Computed values

1. Mg$_2$MnNb$_2$O$_8$ (space group C2/c): r²SCAN+U bulk modulus B$_0$ 143 GPa
2. Cu4Co3AlO8 (space group R-3m): r²SCAN+U bulk modulus B$_0$ 197 GPa
3. Rb$_6$Ba$_2$Pd (space group P$\bar{3}$m1): r²SCAN+rVV10 bulk modulus B$_0$ 5 GPa
4. CaBeAlSiAs (space group P3m1): DFT-r2SCAN bulk modulus B$_0$ 70 GPa
5. HfTi$_3$Ir$_4$GeSb$_3$ (space group P$\bar{4}$2m): DFT-r2SCAN bulk modulus B$_0$ 171 GPa
6. Pa3O8 (space group P-62m): DFT-r2SCAN bulk modulus B$_0$ 176 GPa
7. Cs4BaSr3Sb3AsO12 (space group P3): DFT-r2SCAN bulk modulus B$_0$ 34 GPa
8. Hf$_5$CN$_4$ (space group I4/m): DFT-r2SCAN bulk modulus B$_0$ 274 GPa
9. SrPbSe$_2$ (space group R$\bar{3}$m): r²SCAN+rVV10 bulk modulus B$_0$ 50 GPa
10. Hf2OS3 (space group P21/m): r²SCAN+rVV10 bulk modulus B$_0$ 64 GPa
11. GeRe$_2$O$_6$ (space group Pbcn): DFT-r2SCAN bulk modulus B$_0$ 263 GPa
12. MoReOs$_6$ (space group P$\bar{6}$m2): DFT-r2SCAN bulk modulus B$_0$ 404 GPa
13. aluminium nitride (AlN) (space group Pmn2$_1$): DFT-r2SCAN bulk modulus B$_0$ 205 GPa; vs observed: AlN (wurtzite, P63mc): bulk modulus = 208 GPa
14. ZnAl$_2$As$_2$Te (space group Pmn2$_1$): DFT-r2SCAN bulk modulus B$_0$ 66 GPa
15. 3R-YCuO$_2$: r²SCAN+U bulk modulus B$_0$ 126 GPa
16. Li2Ti4C5 (space group P-3m1): DFT-PBEsol bulk modulus B$_0$ 137 GPa
17. LiSrAl$_3$ (space group I$\bar{4}$m2): DFT (LDA) bulk modulus B$_0$ 49 GPa
18. Ta$_4$IrSi$_3$ (space group I4/mcm): DFT-PBEsol bulk modulus B$_0$ 235 GPa
19. LiGa$_2$ (space group Imma): DFT-r2SCAN bulk modulus B$_0$ 47 GPa
20. ScV$_2$MoC$_3$H (space group R3m): DFT-r2SCAN bulk modulus B$_0$ 250 GPa
21. GdIn$_3$O$_6$ (space group Ia$\bar{3}$): DFT-r2SCAN bulk modulus B$_0$ 160 GPa
22. ordered Sn$_{0.5}$Ge$_{0.5}$Te (space group R3m): DFT-r2SCAN bulk modulus B$_0$ 19 GPa
23. potassium metazirconate (K$_2$ZrO$_3$) (space group Cmc2$_1$): DFT-r2SCAN bulk modulus B$_0$ 51 GPa
24. cubic zirconium pyrovanadate (space group Pa$\bar{3}$): DFT-r2SCAN bulk modulus B$_0$ 77 GPa; vs observed: bulk modulus = 17 GPa (high-pressure synchrotron X-ray powder diffraction)